[HSE06@PBE] zinc blende GaP (F-43m), (110)-oriented surface, 3.9 Å thick: electron affinity = 3.48 eV [experiment: electron affinity 3.74 eV ((110) face, photoemission ionisation energy less the band gap)]
[DFT (PBEsol)] ordered BiSbSe0.5S0.5Te2, freestanding sheet (remark: doubtful): electron affinity = 5.03 eV
[DFT (PBEsol)] ZnScInO4 (R3m), (11-20)-oriented surface, 6.8 Å thick: electron affinity = 3.65 eV
[PBEsol+D3] Al2GaN3 (P-3m1), (11-20)-oriented surface, 7.3 Å thick: electron affinity = 4.34 eV
[PBE+D3(BJ)] SnO2 (P3121), (0001)-oriented surface, 8.3 Å thick: electron affinity = 5.44 eV [experiment: SnO2 (P42/mnm): electron affinity 4.8 eV]
[HSE06+D3(BJ)] cubic ZnS, (110)-oriented surface, 7.6 Å thick: electron affinity = 3.05 eV [experiment: electron affinity 3.8 eV ((110) face, photoemission ionisation energy minus band gap)]
[vdW-DF-cx] Ga2InAs3 (P3m1), (11-20)-oriented surface, 6.3 Å thick: electron affinity = 4.52 eV
[DFT (PBEsol)] wurtzite AlAs, (10-10)-oriented surface, 13.9 Å thick: electron affinity = 3.96 eV [experiment: AlAs (zincblende, F-43m): electron affinity 3.5 eV (298 K)]
[PBE+D3(BJ)] δ-GaSe, freestanding sheet, 3-layer: electron affinity = 4.05 eV [experiment: GaSe (phase not stated): electron affinity 3.35 eV]
[HSE06@PBE] ordered In0.25Ga0.75Se (P21/m), freestanding sheet, 2-layer: electron affinity = 3.91 eV
[r²SCAN+rVV10] ordered Mg0.8Zn0.2O (C2/m), (100)-oriented surface, 12.9 Å thick: electron affinity = 3.88 eV
[DFT (PBEsol)] ordered In0.4Ga0.2Al0.4As (R3m), (11-20)-oriented surface, 4.1 Å thick: electron affinity = 3.74 eV
[HSE06@PBE] γ-Y2Si2O7, (010)-oriented surface, 5.4 Å thick: electron affinity = 2.02 eV
[DFT-LDA] ordered Sn0.8Ge0.2Se0.2Te0.8 (R3m), (11-20)-oriented surface, 8.8 Å thick: electron affinity = 4.29 eV
[DFT (PBEsol)] SnSSe, freestanding sheet (remark: doubtful): electron affinity = 5.20 eV
[optB88-vdW] GaLiSe2 (R3m), (11-20)-oriented surface, 4.1 Å thick: electron affinity = 3.63 eV